First-principles data

W2TiMoSe8 [Pmm2], shear strain of +2.25% between the [010] and [100] directions | rVV10 (remark: without LO-TO splitting) | highest zone-center phonon: 309 cm⁻¹
Cs2RbMg3H9 [R-3m] | r2SCAN (remark: without LO-TO splitting) | highest zone-center phonon: 1256 cm⁻¹
SrMgAu2Zn2 [P-3m1] | r2SCAN (remark: without LO-TO splitting) | highest zone-center phonon: 220 cm⁻¹
Ge3C [P-3m1] | LDA (remark: without LO-TO splitting) | highest zone-center phonon: 639 cm⁻¹
Y2NiZnSi2 [Pmm2] | PET-OMat-S (machine-learned potential) (remark: without LO-TO splitting) | highest zone-center phonon: 360 cm⁻¹
In4AlSb5 [R3m] | r2SCAN (remark: without LO-TO splitting) | highest zone-center phonon: 311 cm⁻¹
SrCaSn2N4 [P4mm] | HSE06 (remark: without LO-TO splitting) | highest zone-center phonon: 718 cm⁻¹
Ga2AlP2Sb [P3m1], under 3 GPa pressure | PBEsol (remark: without LO-TO splitting) | highest zone-center phonon: 435 cm⁻¹
monostrontium ruthenate (SrRuO3) [I4/mcm], +1% isotropic strain within the (110) plane | PBEsol (remark: without LO-TO splitting) | highest zone-center phonon: 658 cm⁻¹
monoclinic hafnium(IV) oxide, under 4 GPa pressure | PBEsol (remark: without LO-TO splitting) | highest zone-center phonon: 765 cm⁻¹; vs experiment: HfO2 (P21/c) at ambient pressure: highest zone-centre phonon 773 cm⁻¹ (Raman scattering)
TiMoSiGe [Pmm2] | PBEsol (remark: without LO-TO splitting) | highest zone-center phonon: 391 cm⁻¹
BaFeCoP2 [I-4m2] | MACE-MPA-0 (machine-learned potential) (remark: without LO-TO splitting) | highest zone-center phonon: 368 cm⁻¹
Nb10MnRe [I4/mmm] | HSE06 (remark: without LO-TO splitting) | highest zone-center phonon: 259 cm⁻¹
CuNiO2 [C2/m], -1% isotropic strain within the (001) plane | PET-OMat-S (machine-learned potential) (remark: without LO-TO splitting) | highest zone-center phonon: 539 cm⁻¹
BaCu2GeS3Se [P1], +2% equibiaxial strain in (100), other strain components zero | PET-OMat-S (machine-learned potential) (remark: doubtful: the cells may differ in a second way, such as a distortion that only some of them made, so their differences needn't come from the stated change; without LO-TO splitting) | highest zone-center phonon: 349 cm⁻¹
TlIrTe2 [P-3m1] | optB88-vdW (remark: without LO-TO splitting) | highest zone-center phonon: 170 cm⁻¹
AuAg [P-6m2] | PBEsol (remark: without LO-TO splitting) | highest zone-center phonon: 166 cm⁻¹
NaAlPH [P6_3mc] | PBEsol (remark: without LO-TO splitting) | highest zone-center phonon: 1605 cm⁻¹
SrTi2Ir3 [P4/mmm] | HSE06 (remark: without LO-TO splitting) | highest zone-center phonon: 356 cm⁻¹
Ge3S2Se4 [P3m1] | r²SCAN+rVV10 (remark: without LO-TO splitting) | highest zone-center phonon: 366 cm⁻¹
Au3Cu [I4/mmm], -2.4% isotropic strain within the (100) plane | EAM (force field) (remark: without LO-TO splitting) | highest zone-center phonon: 178 cm⁻¹
NbTaSi2C4 [P3m1], -1.6% uniaxial deformation along [11-20] | PBEsol (remark: without LO-TO splitting) | highest zone-center phonon: 729 cm⁻¹
Cs2PbSb2 [Ibam] | r2SCAN (remark: without LO-TO splitting) | highest zone-center phonon: 148 cm⁻¹
WC-type niobium(III) nitride, under 5 GPa pressure | r2SCAN (remark: without LO-TO splitting) | highest zone-center phonon: 552 cm⁻¹
In5N4As [Imm2] | PET-OMat-S (machine-learned potential) (remark: without LO-TO splitting) | highest zone-center phonon: 518 cm⁻¹
Zr2SnS5Se [P3m1] | PET-OMAD-S+D3(BJ) (machine-learned potential) (remark: without LO-TO splitting) | highest zone-center phonon: 354 cm⁻¹
V5Mo [P-3m1], -1.2% isotropic strain within the (0001) plane | HISS (remark: doubtful: it relaxed to a cell whose proportions differ from the given one's by over 8%; without LO-TO splitting) | highest zone-center phonon: 311 cm⁻¹
In2TaNbO8 [P2], +0.75% biaxial strain in the (010) plane | r2SCAN (remark: without LO-TO splitting) | highest zone-center phonon: 808 cm⁻¹
K2PbSnP2 [P3m1] | LDA (remark: without LO-TO splitting) | highest zone-center phonon: 310 cm⁻¹
TaMoS3Te [P3m1] | r²SCAN+D3(BJ) (remark: without LO-TO splitting) | highest zone-center phonon: 444 cm⁻¹
MoGeO2 [C2/m], -3% equibiaxial strain in (010), other strain components zero | HSE06 (remark: doubtful; without LO-TO splitting) | highest zone-center phonon: 637 cm⁻¹
CaMnSi2O6 [R-3], -3% uniaxial strain along [11-20] | SevenNet-l3i5 (machine-learned potential) (remark: without LO-TO splitting) | highest zone-center phonon: 1066 cm⁻¹